First-principles data

At the r²SCAN level, Nb3Ge2Sn (P3m1) (remark: without LO-TO splitting) shows a highest zone-center phonon frequency of 256 cm-1.
According to HSE, TiAgAu intermetallic (No. 107) (remark: without LO-TO splitting) has a highest zone-center phonon frequency of 221 cm-1.
Experiment gives unstrained SrCuO2 (Cmcm) a highest zone-centre phonon of 580 cm⁻¹ (single crystal, polarized far-infrared reflectivity fit). According to GGA-PBEsol, SrCuO2 (strontium copper oxide) (No. 123) (constrained to the CaCuO2 lattice) (remark: without LO-TO splitting) has a highest zone-center phonon frequency of 583 cm-1.
According to HSE03, La2PtTe (lanthanum platinum telluride) (No. 166) (remark: without LO-TO splitting) has a highest zone-center phonon frequency of 141 cm-1.
At the HSE level, Nb4W intermetallic (No. 87) (remark: doubtful: the k-mesh, or the interpolation on it, may be too coarse; without LO-TO splitting) shows a highest zone-center phonon frequency of 222 cm-1.
According to PET-MAD-S 1.6 (machine-learned potential), Na3HF2 (No. 164) (remark: without LO-TO splitting) has a highest zone-center phonon frequency of 869 cm-1.
At the rVV10 level, InGaTe3 (Cmc21) (remark: without LO-TO splitting) shows a highest zone-center phonon frequency of 209 cm-1.
At the GGA-PBEsol level, Ag2CdZrS4 (I-42m) (remark: without LO-TO splitting) shows a highest zone-center phonon frequency of 357 cm-1.